Calculated properties

At the r²SCAN level, AsHf4N4Te(001) surface (Cmmm) shows a work function Φ of 5.8 eV.

According to HSE06+D3, NiMo13S26 (R3) has a mass density of 5.36 g/cm^3 and an energy relative to competing phases of 15 meV atom⁻¹.

At the r²SCAN level, the (001) surface of Ba5Lu2Hf2O11F2 (I4/mmm) shows a surface energy per unit area of 0.3 J/m².

At the r²SCAN level, Al4Mo5ReN12 (P-62m) shows a formation energy per atom of -0.9 eV/atom.

According to r2SCAN+rVV10, Hg2Cd3S5 (I-4m2) has a net magnetization of 0.0 μB/atom.

According to GGA-PBEsol, ZrGe (zirconium monogermanide) (Fm-3m) has a volume of 20 Å3/atom.

At the r²SCAN level, Zr3Ta6PbSnC7 (P-3m1) shows a mass density of 11.53 g/cm^3, an energy relative to competing phases of 51 meV atom⁻¹, an atomization energy per atom of 7.60 eV/atom and a DOS at E_F of 0.31 per eV per atom.

According to a fit to the RPA's screening (on r2SCAN's bands), AlCu2InTe4 (I-4) has an inverse screening length of 1.17 Å⁻¹.

According to r²SCAN, AlRe2Rh2Si2Ti2 (I4/mmm) has a calculated E_g of 0.0 eV.

According to r²SCAN, AgLaSb2 (P4/nmm) has a formation energy per atom of -0.8 eV/atom.

According to HSE, Ba9Ge8MnSn9 (R3m) has a calculated E_g of 0.1 eV.

At the r2SCAN+rVV10 level, Os2Pr (Fd-3m) shows a volume of 19 Å3/atom. When it is measured, the volume is 18.75 Å³/atom (diffraction).

According to r²SCAN, the (0001) surface of La3ErO6 (R-3) has a surface energy per unit area of 1.1 J/m².

At the r2SCAN+rVV10 level, BaHf4Lu2S12 (C2/m) shows a net magnetization of 0.0 μB/atom.

According to r²SCAN, B2HMoTeTi4 (I4/mcm) has a net magnetization of 0.0 μB/atom.

According to r²SCAN, BaCeO4 (P42/mmc) has a formation energy per atom of -2.8 eV/atom.

At the r²SCAN level, the (021) surface of ScPtGa2 (Cmcm) shows a work function Φ of 3.9 eV.

According to r2SCAN+rVV10, AsITh (Pnma) has a shear elastic modulus of 23 GPa and a modulus of elasticity of 60 GPa.

According to r2SCANh, a neutral Se vacancy in Na3LiW4Mo2Se8 (P-1) (Se-rich) has an energy of formation of 3.6 eV.

According to r²SCAN, Cs2Hf4Sb4ON (P4/mmm) has a bulk modulus B_0 of 43 GPa.

At the r2SCANh level, CsIn2NaO4 (R-3m) shows a calculated minimum direct band gap of 3.68 eV, a calculated band gap with SOC of 3.61 eV and a mass density of 6.44 g/cm^3.

At the r²SCAN level, C10Ta9 (P-1) shows a volume of 12 Å3/atom.

At the PBE0 level, α-Al2O3 (R-3c) shows a formation energy per atom of -3.2 eV/atom. In the lab, Al2O3 (R-3c) shows a formation enthalpy of -1675.7 kJ/mol (rhombohedral, 298 K).

According to r2SCAN+rVV10, Cu2SiSe3 (Imm2) has a net magnetization of 0.0 μB/atom.

According to r2SCAN+rVV10, Sc4Si3Te (Cmcm) has a formation energy per atom of -1.0 eV/atom.

At the r2SCAN+rVV10 level, In2PdPt(331) surface (Fm-3m) shows a work function Φ of 4.5 eV.

At the r2SCAN+U level, Ca14H4O38Ti13 (Pm) shows a volume of 11 Å3/atom.

According to a hydrogen-like model (on r2SCAN+rVV10's band mass), copper replacing zinc (CuZn) in AsInSe4Zn4 (R3m) (remark: a hydrogen-like estimate) has a Cu acceptor binding energy measured from the VBM of 0.06 eV and a depth ΔE of the deepest defect level from the closer of E_c and E_v of 0.06 eV.

At the r2SCAN+rVV10 level, GeMg19S14Se6 (I4/m) shows a net magnetization of 0.0 μB/atom.

According to r²SCAN, HfO12Pb2PtSn2(110) surface (P2/c) has a surface energy per unit area of 1.2 J/m².

At the r2SCAN+rVV10 level, GeTa4Te4(110) surface (Pbam) shows a surface energy per unit area of 0.2 J/m².

According to r²SCAN, B3HfW2(010) surface (Pnma) has a surface energy per unit area of 3.0 J/m².